Computed values

In the lab, ZrNCl (R-3m) shows a band gap of 2.5 eV. When beta-zirconium chloronitride is calculated with an optimally tuned hybrid with spin-orbit coupling, the theoretical bandgap energy is 2.9 eV.
We ran r2SCAN on AgZn2InO4 [I-42m, tetragonal] and found that its theoretical bandgap energy is 0.1 eV.